At the DFT-LDA level, a nanosheet of 1T-SnSSe (layer count 1) (remark: doubtful) shows an EA of 5.41 eV.
At the r²SCAN level, the (001) surface plane of KAgSiO3 in C2/c (7.5 Å thin film) shows an EA of 2.67 eV.
At the HSE06@PBE level, the (10-10) surface of wurtzite ZnO in P63mc (8.5 Å film) shows an EA of 4.73 eV. In the lab, it shows an electron affinity of 4.6 eV (single crystal, (10-10) face, sputtered and annealed, extrapolated to time zero after annealing, ARUPS).
According to GGA-PBE, the (11-20) surface of In3Al2P5 in R3m (8.1 Å film) has an EA of 3.97 eV.
At the GGA-PBEsol level, the (10-10) surface plane of wurtzite CdTe in P6_3mc (16.2 Å thin film) shows an EA of 4.31 eV. Measurements on CdTe (cubic, F-43m) find an electron affinity of 4.4 eV.
According to AM05, the (110) surface plane of ZnSe (8.1 Å thin film) has an EA of 3.72 eV. As measured, the (110) surface of ZnSe (F-43m) has an electron affinity of 4.12 eV ((110) face, photoemission ionisation energy minus band gap).
According to vdW-DF-cx, the (11-20) surface plane of ScInO3 in R3c (10.7 Å thin film) has an EA of 4.06 eV.
According to GGA-PBEsol, the (0001) surface plane of β-Sn3N4 in P6_3/m (3.4 Å thin film) (remark: doubtful: the cells may differ in a second way, such as a distortion that only some of them made, so their differences needn't come from the stated change) has an EA of 4.91 eV.
According to HSE, the (010) surface plane of Al5InAs6 in Cm (18.3 Å thin film) has an EA of 4.14 eV.
At the RPBE level, the (10-10) surface plane of TlBiTe2 in R-3m (7.9 Å thin film) shows an EA of 4.14 eV.
At the SCAN level, the (110) surface plane of ordered Ge0.5Si0.5O2 in I4_1md (8.6 Å thin film) shows an EA of 5.33 eV.
At the GGA-PBE level, the (110) surface plane of c-BN (9.0 Å thin film) shows an EA of 4.32 eV. Experiment gives BN (cubic, F-43m) an electron affinity of -0.3 eV.